DFT results

Compound & Symmetry & Theory & Volume [Å³ per atom] & lab value \\
\hline
Ti-Cr-Ru compound Ti$_{5}$CrRu$_{6}$ & No. 71 & DFT-r2SCAN & 14.2 & - \\
Na$_{3}$NbF$_{7}$ (sodium niobium fluoride) & No. 8 & DFT-r2SCAN & 13.5 & - \\
CsRb$_{2}$Ag$_{3}$P$_{2}$ (cesium rubidium silver phosphide) & No. 166 & r2SCAN+rVV10 & 28.5 & - \\
LaPd6In6 & Immm & DFT-r2SCAN & 19.4 & - \\
Rb$_{3}$Pu$_{3}$NbS$_{8}$ (rubidium plutonium niobium sulfide) & No. 166 & r2SCAN+rVV10 & 28.5 & - \\
Sc$_{4}$AlN$_{2}$S & No. 187 & DFT-r2SCAN & 15.3 & - \\
CsPuCl$_{6}$ (cesium plutonium chloride) & No. 12 & r2SCAN+rVV10 & 33.5 & - \\
NaAgPdSe$_{2}$ (sodium silver palladium selenide) & No. 36 & DFT-r2SCAN & 20.9 & - \\
Ta-Mo-Fe compound Ta$_{2}$MoFe & No. 225 & DFT-r2SCAN & 15.4 & - \\
C$_{7}$H$_{10}$Cl$_{3}$NO$_{4}$ & No. 144 & r2SCAN+rVV10 & 10.6 & - \\
NaPuMo2O8 & I-4 & r2SCAN+U & 13.3 & - \\
Fe-Pd-Bi compound Fe$_{4}$Pd$_{15}$Bi & No. 123 & DFT-r2SCAN & 15.0 & - \\
V$_{6}$Cr$_{5}$Si (vanadium chromium silicide) & No. 71 & DFT-r2SCAN & 12.6 & - \\
CaZr$_{5}$N$_{6}$ (calcium zirconium nitride) & No. 12 & DFT-r2SCAN & 12.3 & - \\
Sr-Cu-Al compound SrCu$_{4}$Al$_{8}$ & No. 139 & DFT-r2SCAN & 15.5 & - \\
ordered Hf$_{0.75}$Ti$_{0.25}$N & No. 221 & DFT-r2SCAN & 11.2 & - \\
AgV$_{4}$S$_{8}$ (silver vanadium sulfide) & No. 6 & r2SCAN+rVV10 & 17.8 & - \\
BaH2 & P63/mmc & DFT-r2SCAN & 17.1 & BaH2 (Pnma): volume 18.54 Å³/atom (diffraction) \\
CaCo$_{4}$Sb$_{12}$ (calcium cobalt antimonide) & No. 204 & DFT-r2SCAN & 22.5 & - \\
Nb-Rh-Al compound NbRhAl & No. 194 & DFT-r2SCAN & 15.2 & - \\
Sc4NiRu2Zn & R-3m & DFT-r2SCAN & 16.5 & - \\
Y-Ni-Bi compound Y$_{5}$NiBi$_{2}$ & No. 62 & r2SCAN+rVV10 & 27.4 & - \\
Ca-Al compound CaAl & No. 63 & DFT-r2SCAN & 27.5 & - \\
KAu2UI8 & P-1, No. 2 & r2SCAN+rVV10 & 40.5 & - \\